{"formula": "PrLuO3 perovskite", "xc": "r2SCAN", "remark": "4f levels left out", "calculated band gap [eV]": 4.98}
{"formula": "4H-zinc monosulfide", "expt.": "ZnS (wurtzite 2H, P63mc): density = 4.09 g/cm³ (X-ray density); ZnS (zinc blende, F-43m): cohesive energy = 609 kJ/mol", "xc": "r2SCAN+rVV10", "density [g/cm³]": 4.18, "energy above competing phases [meV/atom]": -569, "cohesive energy [eV/atom]": 3.35}
{"formula": "TeBrO3F5", "sg": "P2_1/c", "xc": "HSE06", "calculated band gap [eV]": 4.14}
{"formula": "YAlCO", "sg": "R-3m", "xc": "rev-vdW-DF2", "net moment [μB per atom]": 0.00}
{"formula": "Ba3Ga3Si", "sg": "Imm2", "xc": "r2SCAN", "remark": "the magnetic order is undecided", "net moment [μB per atom]": 0.05}
{"formula": "CuHgMn2O6", "sg": "C2/m", "xc": "HSEsol", "calculated least direct gap [eV]": 2.73, "calculated band gap with spin-orbit coupling [eV]": 2.40, "density [g/cm³]": 5.58, "energy above competing phases [meV/atom]": 24}
{"formula": "Sc2MgO", "sg": "R-3m", "xc": "r2SCAN", "phonon-limited resistivity at 300 K along the best direction in r2SCAN [μΩ cm]": 46.08, "ratio of the highest to the lowest resistivity by direction in r2SCAN": 1.29, "phonon-limited resistivity at 77 K by Ziman's formula in r2SCAN [μΩ cm]": 4.56, "rise of the phonon-limited resistivity with temperature at 300 K in r2SCAN [% per K]": 0.406, "Drude lifetime of the electrons at 300 K in r2SCAN [fs]": 10.3, "plasma energy in r2SCAN [eV]": 3.09}
{"formula": "FeCo2", "sg": "P4/mmm", "xc": "r2SCAN", "shear modulus [GPa]": 115, "Young's modulus [GPa]": 289}
{"formula": "Mg6Se5S", "sg": "C2/m", "xc": "Boltzmann equation in r2SCAN", "ratio of the best direction's lattice thermal conductivity to the worst's at 300 K by the Boltzmann equation in r2SCAN": 1.22, "lattice thermal conductivity in its worst direction at 300 K by the Boltzmann equation in r2SCAN [W/(m K)]": 4.69, "mean width of the phonons, as a share of their frequency, at 300 K by the Boltzmann equation in r2SCAN [%]": 3.18, "mean lattice thermal conductivity at 300 K by the Boltzmann equation in r2SCAN [W/(m K)]": 5.13}
{"formula": "ZnInON", "sg": "Pca2_1", "xc": "r2SCAN", "density [g/cm³]": 6.38, "energy above competing phases [meV/atom]": 33, "cohesive energy [eV/atom]": 3.71}
{"formula": "double perovskite Ca2AlTaO6", "xc": "r2SCANh", "volume [Å³ per atom]": 11.0}
{"formula": "NbVO4", "sg": "C2/m", "xc": "r2SCAN+U, with HSE06's ε∞", "highest vibration at Γ, with the longitudinal shift [cm⁻¹]": 964, "largest principal refractive index": 2.19}
{"formula": "MgHgGe2P4", "sg": "I-4", "xc": "r2SCANh", "net moment [μB per atom]": 0.00}
{"formula": "Ag4Mn3O8", "sg": "R32", "xc": "r2SCAN+U", "calculated least direct gap [eV]": 1.03}
{"formula": "HfZrGe4", "sg": "Amm2", "xc": "r2SCAN", "volume [Å³ per atom]": 18.0}
{"formula": "WC-type ZrSe", "xc": "G₀W₀@r2SCAN", "lifetime of electrons at 2 eV by G0W0 [fs]": 9.5, "inelastic mean free path of electrons at 2 eV by G0W0 [nm]": 4.7, "inelastic mean free path of electrons at 5 eV by G0W0 [nm]": 0.9, "lifetime of holes at 2 eV by G0W0 [fs]": 6.3, "inelastic mean free path of holes at 2 eV by G0W0 [nm]": 2.8}
{"formula": "(11-20)-oriented Ba3Ir surface", "sg": "P6_3/mcm", "xc": "r2SCAN", "surface energy [J/m²]": 0.25}
{"formula": "(11-23)-oriented NiAs-type titanium monoantimonide surface", "xc": "r2SCAN+rVV10", "work function [eV]": 4.36}
{"formula": "KAuSn", "sg": "C2/m", "xc": "r2SCAN", "energy of formation [eV per atom]": -0.36}
{"formula": "MgPdBi2", "sg": "P4/nmm", "xc": "r2SCAN+rVV10", "density [g/cm³]": 9.66, "energy above competing phases [meV/atom]": 145, "cohesive energy [eV/atom]": 3.05, "states at Fermi level [per eV per atom]": 0.44}
{"formula": "wurtzite lithium bromide", "sg": "P6_3mc", "expt.": "LiBr (NaCl structure, Fm-3m): band gap = 7.6 eV", "xc": "HSE06", "calculated least direct gap [eV]": 6.15}
{"formula": "chalcopyrite BeGeP2", "xc": "HSE06", "volume [Å³ per atom]": 17.4}
{"formula": "1T-tantalum(IV) telluride", "sg": "P-3m1", "expt.": "TaTe2 (C2/m): plasma energy = 2.83 eV (in the basal plane, 300 K, ab-plane reflectance)", "xc": "r2SCAN, from the optical spectrum", "plasma energy of the free electrons [eV]": 4.20}
{"formula": "BaAg2SiS4", "sg": "I-42m", "xc": "r2SCAN+rVV10", "net moment [μB per atom]": 0.00}